First-principles data

compound  symmetry  case  theory  remark  result  experiment
InGa3Se4 (indium gallium selenide)  P3m1  -  HSE06@PBE  -  calculated smallest direct gap 1.301 eV  -
PbZnS2 (lead zinc sulfide)  P3m1  -  r²SCAN  doubtful: it includes the strain energy of another functional's geometry  formation energy -0.67 eV per atom  -
InGaAlP3  P3m1  on the lattice of InGaAlAs3  PBEsol  without LO-TO splitting  highest zone-center phonon 379 cm⁻¹  -
Nb-Hg-Sn compound Nb6HgSn  Pm-3  -  PBE  -  density 9.719 g/cm³; mean distance to the nearest neighbour 2.726 Å; lattice constant a 5.311 Å; mean distance from the Hg site to its 12 nearest neighbours 2.971 Å  -
Li2Mn2CoO8 (lithium manganese cobalt oxide)  C2/m  under biaxial strain of +2% in the (001) plane, other dimensions fixed  PBEsol  doubtful  calculated band gap 0.00 eV  -
PbSnO2Se  I4mm  -  PBE  -  formation energy -0.79 eV per atom  -
PbGeSiO6  P2  -  SCAN  -  electron effective mass 0.71 electron masses  -
SbGa3Al2N6  P3m1  -  PBE  -  volume 12.3 Å³ per atom  -
AgF2H  R-3m  -  SevenNet-l3i5 (machine-learned potential)  -  shear modulus (Hill average) 4.65 GPa; Young's modulus (Hill average) 13.46 GPa; elastic constant C11 46.13 GPa; elastic constant C12 36.94 GPa; elastic constant C13 40.12 GPa; elastic constant C33 58.33 GPa  -
Sr3Ni2O5 (strontium nickel oxide)  Immm  -  TPSS  doubtful: it includes the strain energy of another functional's geometry  formation energy -2.03 eV per atom  -
SnGe3Se4  -  freestanding sheet, -0.8% equibiaxial in-plane strain  PBE+SOC  doubtful  electron affinity 3.40 eV  -
YNiSb  F-43m  -  LDA  -  volume 19.9 Å³ per atom  volume 20.96 Å³/atom (diffraction)